First-principles data

rhombohedral Ni$_{6}$Pd(11$\bar{2}$0) (space group #166) (5.0 Å film) was studied in DFT-PBEsol, where its D(E) averaged from about 0.2 eV below to about 0.2 eV above E$_{F}$ equals 1.962 states/eV per atom, its spin polarisation near the Fermi level equals -82.58 % and its maximum site-projected spin moment equals 0.848 μB.
CaFeO2Br (space group C2/m) was studied in DFT (r2SCAN), where its maximum site-projected spin moment equals 4.092 μB.
Sb substituting for Se (next to 1 Cu and 2 In) in CuIn4AlSe8 (space group P-42m) (1 in 16) was studied in mBEEF (remark: doubtful), where its total spin magnetic moment of the cell equals 0.333 μB and its maximum site-projected spin moment equals 0.080 μB.
Within TM, a neutral Ti vacancy defect (VTi) (site 1 of 2) in monoclinic CrTi$_{3}$Zr$_{2}$N$_{6}$ (space group #12) (24-atom cell) is found to have a D(E) averaged from about 0.4 eV below to about 0.4 eV above E$_{F}$ of 0.339 states/eV per atom, a spin polarisation near the Fermi level of -3.15 %, a total spin magnetic moment of the cell of 4.083 μB and a maximum site-projected spin moment of 2.218 μB.
Within hybrid DFT (HSE06), an Au substitutional on Ta (AuTa) (site 1 of 2) in 6R-tantalum disulfide (1 in 8) (remark: doubtful: it includes the strain energy of another functional's geometry) is found to have a substitutional energy of 4.91 eV.
A Sb substitutional on Co (SbCo) in cubic FeCo$_{2}$Si (space group #225) (1 in 16) was studied in DFT (r2SCAN) (remark: doubtful), where its total spin magnetic moment of the cell equals 46.98 μB.
Zn substituting for B (site 1 of 3) in AlBN2 (space group Imm2) (12.5% Zn) was studied in r2SCAN+D3(BJ) (remark: doubtful: the cells may differ in a second way, such as a distortion that only some of them made, so their differences needn't come from the stated change), where its lattice parameter a equals 2.743 angstrom, its c equals 4.676 angstrom and its atomic volume change ΔΩ/Ω$_{0}$ equals 4.993 %.
Within r2SCAN+D3(BJ), a sheet of Cu2TeCl6 (space group R-3) (2 layers) is found to have an ionization potential (IP) of 6.02 eV.
A neutral Li interstitial defect (Li$_{\mathrm{i}}$) in tetragonal AlAgSiTe$_{4}$ (space group #82) (35-atom cell, from the pure elements) was studied in DFT (LDA) (remark: doubtful: it includes the strain energy of another functional's geometry), where its formation energy equals -0.43 eV.
monoclinic CdC$_{4}$N$_{2}$H$_{4}$Cl$_{2}$ (space group #12) was studied in DFT (r2SCAN), where its lattice parameter a equals 12.01 angstrom, its cell parameter along the b axis equals 7.576 angstrom, its c equals 3.777 angstrom, its density equals 2.550 g/cm³, its avg. NN distance r$_{NN}$ equals 1.461 angstrom and its β (conventional cell) equals 93.15 deg. When it is measured, a = 11.962, b = 7.571 Å (single crystal, 295 K, single-crystal X-ray diffraction, on the paper's own axes).
rhombohedral BiSc$_{2}$Se (space group #160) was studied in DFT-PBEsol, where its D(E) averaged from about 0.4 eV below to about 0.4 eV above E$_{F}$ equals 0.659 states/eV per atom.
Within LAK, a sheet of NiO2 (space group R-3m) (3 layers) is found to have a calculated lowest direct bandgap of 1.974 eV.
Within DFT (r2SCAN), monoclinic RuSeTe (space group #14) is found to have a formation energy of -0.44 eV/atom.
A two-dimensional crystal of rhombohedral InTe (indium monotelluride) (space group #166) (2 layers) was studied in DFT (LDA), where its ionization potential (IP) equals 5.01 eV.
orthorhombic GaIrYLa(010) (space group #38) (4.2 Å film) was studied in r2SCAN+SOC, where its D(E) averaged from about 0.2 eV below to about 0.2 eV above E$_{F}$ equals 0.795 states/eV per atom.
Within DFT (r2SCAN), a Li substitutional on Pd (LiPd) (site 2 of 5) in tetragonal Pd$_{14}$NbSc (space group #123) (1 in 28) is found to have a lattice parameter a of 5.587 angstrom, a c of 7.766 angstrom, an average distance from the impurity site to the 12 nearest atoms of 2.773 angstrom and an atomic volume change ΔΩ/Ω$_{0}$ of -0.422 %.
Within SevenNet-0 (machine-learned potential), Sb substituting for Te (site 1 of 3) in WMoSeTe3 (space group Pmm2) (1 in 12) (remark: doubtful: it includes the strain energy of another functional's geometry) is found to have a substitutional energy of 0.45 eV.
Within DFT-PBEsol, cubic Al$_{4}$MgCa (space group #216) is found to have a D(E) averaged from about 0.4 eV below to about 0.4 eV above E$_{F}$ of 0.540 states/eV per atom.
CaBi2ZrO6 (space group R3) was studied in hybrid DFT (HSE06), where its lattice parameter a equals 5.942 angstrom and its c equals 15.08 angstrom.
Within hybrid DFT (HSE06), a neutral C vacancy defect (VC) (next to 4 Al and 2 Hf) in tetragonal AlHfC$_{2}$ (space group #123) (32-atom cell, from the pure elements) (remark: doubtful: it includes the strain energy of another functional's geometry) is found to have a formation energy of -4.33 eV.
CdAl2S3Se (space group P1) was studied in hybrid DFT (HSE06), where its calculated max. energy gap near E$_{F}$ equals 3.584 eV and its calculated electronic gap between occupied and empty levels equals 3.584 eV.
Cl substituting for Te (5-fold site) in Ge2SbTe4 (space group P-1) (1 in 20) was studied in DFT-PBEsol, where its lattice parameter a equals 4.057 angstrom, its cell parameter along the b axis equals 7.103 angstrom, its c equals 8.208 angstrom, its average distance from the impurity site to the 5 nearest atoms equals 3.052 angstrom and its atomic volume change ΔΩ/Ω$_{0}$ equals 0.442 %.
Within PET-OMAD-S (machine-learned potential), Cl substituting for P in HfZrAsP (space group P63mc) (1 in 8) is found to have a substitutional energy of 1.71 eV.
triclinic Sn$_{2}$Zn$_{2}$As$_{2}$PSb (space group #1) was studied in DFT (r2SCAN), where its energy relative to the composition-weighted average of Zn$_{2}$Sn$_{2}$As$_{3}$Sb and Zn$_{2}$Sn$_{2}$P$_{3}$Sb in their C2 forms equals -3.868 meV per atom.